V2Ni2GeSi (space group P4mm) by r²SCAN → N(E) within ~0.2 eV of EF 0.902 states/eV per atom, directionally averaged bare plasma frequency 3.518 eV, ab-plane unscreened plasma frequency 2.890 eV, free-carrier plasma energy in the c direction 4.520 eV, ρ0λ averaged over transport directions 11.17 10⁻¹⁶ Ω m², (ρλ)_ab 15.75 10⁻¹⁶ Ω m²
Co2 Hf1 Si2 (space group I4/mmm), +0.75% biaxial strain parallel to (100) by TM → N(E) within ~0.2 eV of EF 0.443 states/eV per atom, energy difference ΔE with respect to the unstrained lattice 1.625 meV per atom, mean in-plane stress σ∥ (positive = tensile) 2.755 GPa
Ag2CuAsS4 (space group I-42m) by HSE → E_form -0.19 eV per atom
Ni1 Ru1 Y2 (space group P4/mmm) by rev-vdW-DF2 → N(E) within ~0.2 eV of EF 0.504 states/eV per atom
Al1 Mg2 Na1 Te4 (space group I4̄2m) by DD-PBE0 → calculated electronic band gap 3.37 eV
Ga1 Zn2 Zr1 (space group P4/mmm) by TPSS (remark: doubtful: it includes the strain energy of another functional's geometry) → E_form -0.46 eV per atom
K2Li2ZrTe4 (space group C222) by r²SCAN → me* 1.06 mₑ
Zn5STe4 (space group I-4m2) by DFT-LDA → calculated direct band gap 0.908 eV
Mo5 Ta1 (space group C2/m) by PET-MAD-S 1.6 (machine-learned potential) → E_form -0.08 eV per atom
Pd1 Pt1 Sc2 (space group P4/mmm) by HSE12s → elastic-constant Debye temperature TD 264.1 K
Ni1 Ti2 (space group I4/mmm) by HISS → lowest Γ-point phonon frequency excluding acoustic modes (imaginary reported as negative) 170.2 cm^-1
Al1 P1 Si1 (space group P3m1), -1.5% biaxial strain parallel to (0001) by r²SCAN → strain along the (0001) plane normal 0.701 %
zinc-blende AlAs (space group F-43m), +1% biaxial strain in the (111) plane by r²SCAN → unit-cell edge length a 5.707 Å, theoretical density 3.642 g cm⁻³, mean NN distance 2.460 Å, minimum distance from As to its nearest neighbors 2.460 Å, longest As bond length in the first coordination shell 2.475 Å, strain along the (111) plane normal -0.475 % [observed: unstrained AlAs (cubic, F-43m): a = 5.66 Å (single crystal, 300 K); unstrained AlAs (zincblende, F-43m): density 3.76 g/cm³ (calculated from lattice parameter)]
Ti3Ta2NbV3Ru3 (space group Cmm2) by PET-OMat-S (machine-learned potential) → E_form -0.31 eV per atom
ε-Co₃N, under uniaxial strain of +1.5% in the [0001] direction, other dimensions fixed by GGA-PBEsol → lowest Γ-point phonon frequency excluding acoustic modes (imaginary reported as negative) 141.2 cm^-1
Si-III, -2.4% biaxial strain parallel to (001) by vdW-DF2 → atomic volume 19.0 Å^3/atom [observed: unstrained Si (Ia-3): volume 18.26 Å³/atom (diffraction)]